Computed values

At the r2SCAN level, a neutral zinc vacancy defect (VZn) in B1 ZnO (54-atom supercell) shows a maximum local spin moment of 0.092 μ_B. At the PBE+D3(BJ) level, Bi4S3Se3 [C2/m] shows an a of 18.90 Å, a cell parameter along the b axis of 4.072 Å, a unit cell dimension c of 7.044 Å, a density of 7.212 g/cm3, a mean distance to the closest neighbouring atom of 2.809 Å and an interaxial angle β in the conventional cell of 96.77 deg. At the SevenNet-l3i5 (machine-learned potential) level, a sheet of BiP$_2$V$_3$C$_6$ shows an E$_f$ of 0.5 eV atom⁻¹. According to optB88-vdW, a neutral In vacancy in YSc2InN4 [C2/m] (32-atom cell, from the pure elements) (remark: doubtful: it includes the strain energy of another functional's geometry) has a formation energy of 4.1 eV. At the HSEsol level, tetragonal ordered Sn$_{0.0625}$Si$_{0.4375}$Ge$_{0.5}$ [I$\bar{4}$m2] shows a calculated widest band gap in the vicinity of the Fermi level of 0.913 eV and a calculated highest occupied to lowest unoccupied eigenvalue gap of 0.913 eV. According to MACE-MPA-0 (machine-learned potential), Li4Mg4AsP3 [P-43m] has a speed of sound (shear waves, polycrystal) of 4.149 km s⁻¹ and a θ$_D$^el of 518.4 K. According to LDA (VWN), monoclinic ordered W$_{0.6}$Mo$_{0.4}$Si$_2$ [C2/m] has a calculated band gap of 0.0 eV. According to PBEsol, fcc Mg has a density of states within about 0.2 eV of the Fermi energy of 0.470 states/eV per atom and a mean Fermi velocity ⟨v$_F$⟩ of 11.44 10⁵ m/s. According to PBE0, a neutral selenium vacancy defect (VSe) (site 2 of 3) in trigonal HfSSe [P3m1] (36-atom supercell) (remark: doubtful: the k-mesh, or the interpolation on it, may be too coarse) has a calculated widest band gap in the vicinity of the Fermi level of 0.838 eV, a calculated highest occupied to lowest unoccupied eigenvalue gap of 0.838 eV, a total magnetization of the cell of 0.000 μ_B and a maximum local spin moment of 0.002 μ_B. At the rSCAN level, a strontium-for-barium substitution (SrBa) in rhombohedral BaHfCCl [R3m] (Sr doping level: 14.3%) shows a density of states within about 0.4 eV of the Fermi energy of 0.342 states/eV per atom. According to PBE+D3(BJ), the (0001) facet of beta-Si$_3$N$_4$ [P6$_3$/m] (film 7.3 angstroms in thickness) has an ionization potential of 5.7 eV. At the PET-MAD-S 1.6+D3(BJ) (machine-learned potential) level, a sheet of monoclinic Bi$_3$SbSe$_3$Te$_3$ [Pm] (layer count 1) shows a cleavage energy E$_{cl}$ of 0.3 J/m^2. According to r2SCAN, the (11$\bar{2}$0) facet of rhombohedral GeTe (film 16.9 angstroms in thickness) has a calculated E$_g$ (direct) of 0.849 eV. At the PBE level, the (100) facet of Cu3Ti-type Cu$_3$Sn (film 8.5 angstroms in thickness) (remark: doubtful: it includes the strain energy of another functional's geometry) shows an E$_{surf}$ of 0.8 J/m^2. According to PET-OMAD-S+D3(BJ) (machine-learned potential), monoclinic SnPtS$_4$ [P2/m] (remark: without LO-TO splitting) has a highest Γ-point phonon frequency of 333 cm⁻¹. At the rVV10 level, a neutral oxygen vacancy defect (VO) in α-SnO (biaxial ε$_∥$ = -0.75% on (001), 32 atoms/cell) shows a density of states within about 0.4 eV of the Fermi energy of 0.057 states/eV per atom. According to PBEsol, a neutral nitrogen vacancy defect (VN) in rhombohedral Al$_3$NO$_3$ [R$\bar{3}$m] (56-atom supercell) has a total magnetization of the cell of 1 μ_B and a maximum local spin moment of 0.153 μ_B. At the PBEsol level, a nickel-for-palladium substitution (NiPd) in C15 EuPd$_2$ (Ni doping level: 25%) shows a total magnetization of the cell of 13.82 μ_B and a maximum local spin moment of 6.542 μ_B. At the r2SCAN level, tetragonal Ba$_2$F$_2$BrI [P4mm] shows a static k value of 9. At the MACE-MPA-0 (machine-learned potential) level, the (11$\bar{2}$0) facet of hexagonal Ag$_3$Ge [P$\bar{6}$m2] (film 7.2 angstroms in thickness) shows an E$_{surf}$ of 0.7 J/m^2. According to PET-OMAD-S (machine-learned potential), LaTe [I4/mmm] has a volume per atom of 33 Å³/atom. When LaTe (Fm-3m) is measured, the volume is 33.11 Å³/atom (diffraction). According to PBEsol, a neutral Ti vacancy (site 2 of 2) in HfWTi2O8 [Cmm2] (24-atom cell, from the pure elements) has a formation energy of 3.6 eV. At the r2SCAN level, a fluorine-for-oxygen substitution (FO) (next to 2 Ge and 1 Si) in orthorhombic ordered Ge$_{0.5}$Si$_{0.5}$O$_2$ [Cmmm] (1 out of 16) shows a substitution energy of 2.8 eV. According to PBE+D3, Cu substituting for Mg in MgSO4 [Cmcm] (16.7% Cu) has a total magnetization of the cell of 1 μ_B and a maximum local spin moment of 0.794 μ_B.